DFT results

r²SCAN predicts that skutterudite PrRu4As12 has a bulk modulus of 137 GPa.

r²SCAN gives Ir3BiBa4O12 in C2/m a cell volume per atom of 15 Å³ per atom. In experiments on Ir3BiBa4O12 (C2/m), the volume is 15.07 Å³/atom (298 K, diffraction).

r²SCAN predicts that La2ZnGa in P4/mmm has a bulk modulus of 50 GPa.

r²SCAN gives Rb$_2$La$_2$IrO$_7$ in R$\bar{3}$c a cohesion energy calculated with SO coupling of 5.27 eV per atom.

r²SCAN gives ordered LaPd$_2$As$_{1.5}$P$_{0.5}$ in P$\bar{4}$m2 a 450 nm reflectance of 45 %, a 550 nm reflectance of 44 %, a 633 nm reflectance of 41 % and a 650 nm reflectance of 41 %.

r²SCAN predicts that Zn$_3$PI$_3$ in Pm has a r2SCAN gap without SOC of 2.57 eV.

r²SCAN predicts that TaV$_5$Cr$_6$ in Cmmm has a modulus of the Ta atomic spin moment with SO coupling of 0.18 μ_B, a modulus of the V atomic spin moment with SO coupling of 1.11 μ_B and a total spin magnetization with SOC of 4.56 μB per formula unit.

r2SCAN+rVV10 predicts that SrCaN in C2/m has a first-neighbor distance r(Ca–N) of 2.41 Å and a first-neighbor distance r(Sr–N) of 2.59 Å.